LiSrAs (space group Pnma), (010) surface, 9.0 Å film
functional: GW (G₀W₀@r2SCAN)
calculated electronic band gap: 2.04 eV

PtCeSi (space group #109), (100) facet, d<sub>slab</sub> = 4.1 Å
functional: GAM
calculated electronic band gap: 0.00 eV
measured: bulk PtCeSi (I41md): band gap = 0 eV (a metal, no gap)